| formula | space group | system | theory | result | measured |
|---|---|---|---|---|---|
| Ta2O5 (tantalum oxide) | No. 59 | (010) face, slab thickness = 13.1 Å | PET-MAD-S 1.6 (machine-learned potential) | specific surface energy 0.78 J/m2 | - |
| Na3BaSr2P3 (sodium barium strontium phosphide) | No. 38 | - | MACE-MPA-0 (machine-learned potential) | v_t (polycrystal) 2.799 km s⁻¹; Debye temperature (elastic) 309.4 K | - |
| Pt | - | - | PET-OMat-S (machine-learned potential) | mean atomic volume 15.6 Å^3/atom | volume 15.09 Å³/atom (diffraction) |
| Ta-Ni-Al compound TaNiAl2 | No. 119 | (100) face, slab thickness = 7.5 Å | DFT (LDA) | specific surface energy 2.09 J/m2 | - |
| TaNb2Cr3N6 (tantalum niobium chromium nitride) | No. 157 | - | DFT-r2SCAN | ΔE_f -0.75 eV per atom | - |
| Hf3ZrS8 (hafnium zirconium sulfide) | No. 164 | - | PBE+D3(BJ) | hole effective mass m_h* harmonically averaged over directions 0.649 mₑ | - |
| GeSi3(100) slab | No. 10 | H-capped slab of thickness 12.8 Å | DFT-PBE | calculated energy gap 0.86 eV | - |
| L10 FeNi | No. 123 | +0.75% biaxial strain in the (001) plane | MS2 | DOS within ~0.4 eV of E_F 0.620 states/eV per atom; electron spin polarization in an energy window around E_F -43.33 %; largest local spin magnetic moment μ_spin 2.736 Bohr magnetons | unstrained Fe0.5Ni0.5 (alloy, Fm-3m): ordered moment 2.6 μB (for Fe, neutron diffraction and magnetometry) |
| Hf3TiC4 (hafnium titanium carbide) | No. 123 | (110) face, slab thickness = 9.1 Å | DFT-PBEsol | WF 4.12 eV | - |
| B2 AlCo(110) slab | - | slab thickness = 8.0 Å | DFT (LDA) | WF 5.10 eV | - |
| Cd2SSe | No. 160 | neutral S-on-Se antisite defect (site 2 of 2), cell size N_atoms = 32 | DFT-r2SCAN | mean radial displacement of the defect's first coordination shell (positive outward) -0.078 Å; largest displacement of a host atom 0.091 Å | - |
| TiTaGe2 (titanium tantalum germanide) | No. 38 | (010) face, slab thickness = 6.0 Å | DFT-r2SCAN | DOS within ~0.2 eV of E_F 0.810 states/eV per atom | - |